Measurements on AlN (P63mc) find a volume of 10.43 Å³/atom (diffraction). Within PET-OMat-S+D3(BJ) (machine-learned potential), wurtzite AlN (space group P63mc) is found to have a volume of 10.4 Å³ per atom.